ScZr₂Ga₂ [P4/mbm, tetragonal] was studied in r2SCAN, where its net moment equals 0.21 μB per atom.
Within PBEsol, Zr2PI2 [P-3m1] is found to have a phonon-limited resistivity at 300 K along the best direction of 23.86 μΩ cm, a ratio of the highest to the lowest resistivity by direction of 38.90, a phonon-limited resistivity at 77 K by Ziman's formula of 6.37 μΩ cm, a rise of the phonon-limited resistivity with temperature at 300 K of 0.36 % per K, a Drude lifetime of the electrons at 300 K of 11.2 fs and a plasma energy in PBEsol of 3.51 eV.
Within r2SCAN, Mg₂PtGa [Fm3̄m, cubic] is found to have a theoretical band gap of 0.00 eV.
rutile TaO2 [P42/mnm] was studied in r2SCAN, where its volume equals 11.7 Å³ per atom. Measurements on TaO2 (I41/a) find a volume of 11.31 Å³/atom (diffraction).
Within r2SCAN, ErSc₃O₆ [Ia3̄, cubic] (remark: 4f moments left out) is found to have a net moment of 0.00 μB per atom.
Hg3SnF6 [C2/m] was studied in HSE06, where its theoretical band gap equals 2.69 eV.
Y₂MgCdSn₂ [Immm, orthorhombic] (spin polarization neglected) was studied in r2SCAN, where its volume equals 25.4 Å³ per atom.
Within r2SCAN+rVV10, VMo2NiB3 [Cmcm] is found to have a net moment of 0.00 μB per atom.
As₂O₂S [Pmn2₁, orthorhombic] was studied in HSE06, where its theoretical band gap equals 3.56 eV.
indium antimonate [P2/c, monoclinic] was studied in r2SCAN, where its density equals 6.89 g/cm³ and its cohesive energy equals 4.43 eV/atom. When InSbO4 (tetragonal, P42/mnm) is measured, the density is 6.89 g/cm³ (calculated from lattice parameters).
Within PBEsol, Be4Al3B4 [I4/mmm] is found to have a net moment of 0.00 μB per atom.
MgRh2Ga [Fm-3m] was studied in PBEsol, where its phonon-limited resistivity at 300 K along the best direction equals 3.56 μΩ cm, its ratio of the highest to the lowest resistivity by direction equals 1.00 and its resistivity at 300 K of a square wire 8 nm wide equals 17.9 μΩ cm.
Within PBEsol, yttrium monotelluride [P6̄m2, hexagonal] is found to have a volume of 28.4 Å³ per atom. Experimentally, YTe (Fm-3m) has a volume of 28.57 Å³/atom (diffraction).
Within r2SCAN, Ti₂PH₂ [P3̄m1, trigonal] is found to have an energy of formation of -0.79 eV per atom.
Within r2SCAN, AgBr [P-3m1] is found to have a mean electron mass of 0.31 electron masses. As measured, AgBr (Fm-3m) has an electron mass of 0.215 m_e.
Within r2SCAN, RePtB [R3̄m, rhombohedral] is found to have an energy of formation of -0.27 eV per atom.